{"compound": "WZn3N4", "space_group": "#121", "system": "(100) in-plane biaxial strain of -3%", "method": "DFT-r2SCAN", "calculated band-gap energy [eV]": 2.31, "observed": "unstrained WZn3N4 (Pmn21): band gap 4.0 eV (powder, diffuse reflectance)"}
{"compound": "GaAcSrO4", "space_group": "#107", "method": "DFT-r2SCAN", "formation energy per atom [eV atom⁻¹]": -2.98}
{"compound": "Ca2SrTe3", "space_group": "#164", "method": "GLLB-SC", "electron effective mass m* [m_e]": 0.37}
{"compound": "MgBeSe2", "space_group": "Cm", "method": "DFT-PBEsol", "remark": "without LO-TO splitting", "ω_max(Γ) [cm^-1]": 506}
{"compound": "AlTi2TaB", "space_group": "#123", "method": "DFT-r2SCAN", "remark": "without LO-TO splitting", "ω_max(Γ) [cm^-1]": 736}
{"compound": "InAu2", "space_group": "#227", "method": "WC", "formation energy per atom [eV atom⁻¹]": -0.03}
{"compound": "Al2Ga3InP6", "space_group": "#25", "method": "DFT-PBEsol", "bulk modulus [GPa]": 82}
{"compound": "Y2ZnIn", "space_group": "Fm-3m", "system": "+1.5% biaxial strain in the (110) plane, other dimensions held", "method": "DFT-r2SCAN", "remark": "without LO-TO splitting", "ω_max(Γ) [cm^-1]": 149}
{"compound": "Sc2PbTiO6", "space_group": "R3", "system": "+1.2% biaxial strain in the (0001) plane", "method": "DFT-PBEsol", "remark": "without LO-TO splitting", "ω_max(Γ) [cm^-1]": 660}
{"compound": "alpha-quartz SiO2", "space_group": "#154", "system": "[0001] axis strained uniaxially by +1.5%", "method": "DFT-HSE06", "calculated band-gap energy [eV]": 7.77, "observed": "unstrained SiO2 (quartz, P3121): band gap 9.0 eV (approximate)"}
{"compound": "RhLi2CsCl6", "space_group": "#148", "method": "MACE-MPA-0 (machine-learned potential)", "elastic stiffness constant C44 [GPa]": 6.28, "νH": 0.286, "vL (polycrystal) [km/s]": 3.281, "transverse wave speed cT in a polycrystalline solid [km/s]": 1.795, "θD^el [K]": 194.0}
{"compound": "AuIn4As5", "space_group": "#44", "method": "DFT-r2SCAN", "density of states N(E) averaged over approximately EF ± 0.4 eV [states/eV per atom]": 0.395, "maximum zone-centre phonon frequency ω_max of the modelled cell [cm^-1]": 215.8}